Simulation summary

compound; space group; system; theory; result; expt.
RbAg2F5; Cmmm; -; r²SCAN; V/N 16.1 Å³ per atom; -
BK4LiO4; No. 23; -; GGA-PBE; calculated energy band gap 2.74 eV; -
tetragonal CsN3; I4/mcm; -; r2SCAN+rVV10; "G-modulus 5 GPa; Young's modulus (Y) 13 GPa"; -
B5Sc2Ti; No. 63; -; GGA-PBE; V/N 10.2 Å³ per atom; -
MnVO3(PO4); P1; -; r2SCAN+U; V/N 11.5 Å³ per atom; -
Ag3As4La3; No. 166; -; r2SCAN+rVV10; calculated energy band gap 0.11 eV; -
CoGaTb; No. 62; no spin; GGA-PBE; "ρ 8.88 g/cm³; electronic density of states at the Fermi level N(EF) 0.66 per eV per atom"; -
IO4Ta2Te; No. 8; -; r²SCAN; "ρ 7.10 g/cm³; E_compound − E_competing phases 31 meV/atom; E_coh 6.08 eV per atom"; -
C2MgN4Ni; No. 58; -; r2SCAN+rVV10; "ρ 3.31 g/cm³; E_coh 5.55 eV per atom"; -
AgSe2O5; C2/c; -; PBE+D3; ΔEf -0.54 eV per atom; -
Rb3Pt3Sb2; R-3m; -; r2SCAN+rVV10; ΔEf -0.38 eV per atom; -
CsLiBr2; P4/nmm; -; r2SCAN+rVV10; net magnetization 0.00 μB/atom; -
Br6Ga2ILi; No. 4; -; a fit to the RPA's screening (on r2SCAN's bands); screening wavenumber 1.13 Å⁻¹; -
BMoOs; No. 62; -; r²SCAN; ΔEf -0.10 eV per atom; -
Br6LuRb3; No. 167; -; r2SCAN+rVV10; V/N 37.3 Å³ per atom; -
LiNi2O6Rh; No. 12; -; r²SCAN; V/N 10.4 Å³ per atom; -
Ni2O4Si spinel; -; -; HSE; calculated energy band gap 4.94 eV; -
Ir5Si3; Pbam; -; r²SCAN; V/N 13.7 Å³ per atom; -
double perovskite Ba2LuO6Sb; -; -; r2SCANh; ΔEf -2.96 eV per atom; -
O4ReTl; No. 88; -; HSE; calculated smallest direct band-gap energy Eg,dir 4.12 eV; -
MnO4Sb; No. 109; -; r²SCAN; electronic density of states at the Fermi level N(EF) 0.123 per eV per atom; -
ScSe3Si; No. 148; -; r2SCAN+rVV10; net magnetization 0.00 μB/atom; -
As2La2MnTe; No. 59; -; r²SCAN; net magnetization 0.00 μB/atom; -
AuGaTe2; No. 72; -; r2SCAN+rVV10; calculated energy band gap 0.00 eV; -
AgF6LuPb; No. 174; -; DD-r2SCANH with spin-orbit coupling; Eg^dir − Eg (DD-r2SCANH) 0.14 eV; -
BeNaSb; No. 194; -; HSE; calculated energy band gap 1.49 eV; -
ClFeO; No. 59; -; r2SCAN+U; V/N 17.2 Å³ per atom; volume 16.47 Å³/atom (diffraction)
Br4ClCsPb2; No. 140; -; r2SCAN+rVV10; "ρ 5.76 g/cm³; E_compound − E_competing phases -4 meV/atom; E_coh 3.20 eV per atom"; -
Al9Hf4Ni2Sc4; No. 187; no spin; r²SCAN; V/N 17.5 Å³ per atom; -
In2MgS4; No. 82; -; r²SCAN; ΔEf -1.01 eV per atom; -
CuTeTl; No. 194; -; r2SCAN+rVV10; ΔEf -0.17 eV per atom; -
O7S2Zn; No. 14; no spin; r²SCAN; V/N 14.6 Å³ per atom; -